First-principles data

r²SCAN+rVV10 run on Cs₃K₂ThP₃ in P1̄ finished: ΔE_f = -0.7 eV/atom
r²SCAN+rVV10 run on potassium diiodoargentate in Pnma finished: ΔE_f = -1.0 eV/atom
Boltzmann equation in PET-MAD, on a structure that the potential relaxed and DFT didn't run on LuYSc2O6 in Pmc21, temperature: 300 finished: coherence fraction κ_C/κ_L at room temperature (MLIP, BTE) = 27 %, Γ_4ph/Γ_total of heat-carrying modes (300 K, BTE, ML potential) = 7 %, mean free path above which phonons carry half of the heat at room temperature (Boltzmann transport, machine-learned potential) = 6.1 nm
HSE06 with spin-orbit coupling run on Bi₂TeS₂ in R3m finished: Rashba parameter at the valence band maximum (HSE06) = 2.14 eV Å, overall single-axis fraction of the CBM spin texture (HSE06) = 50 %, difference between the minimum direct gap and the fundamental gap (HSE06+SOC) = 0.00 eV, overall proportion of VBM spin polarization along one axis from HSE06 = 50 %, valence-band-edge valley splitting calculated with HSE06 = 0.000 meV
r2SCAN run on niobium(V) oxychloride in Pna2₁ finished: atomic volume = 25 A^3/atom [measured: NbOCl3 (P-421m): volume 23.43 Å³/atom (diffraction)]
r2SCAN run on Be₂Br₃F in P3̄1m finished: atomic volume = 24 A^3/atom
r2SCAN run on hexagonal yttrium(III) hydroxide in P6₃/m finished: atomic volume = 9 A^3/atom [measured: volume 8.59 Å³/atom (diffraction)]
r2SCAN run on cesium fluorosilicate in Fm3̄m finished: ρ = 3.86 g/cm3, energy above the convex hull of competing phases = -87 meV atom⁻¹, cohesive energy per atom = 4.69 eV/atom
r²SCAN+rVV10 run on MgTeSe in P213 finished: ΔE_f = -0.9 eV/atom
HSE06 run on cubic magnesium stannide finished: calculated electronic band gap = 0.2 eV [measured: band gap 0.33 eV (0 K, indirect)]
HSE06 run on Ag₃BiI₆ in P312 finished: atomic volume = 41 A^3/atom
anisotropic Eliashberg theory in PBEsol run on Pd₄PtAlI₂ in I4/mmm finished: T_c obtained by solving the anisotropic Eliashberg equations = 0.0 K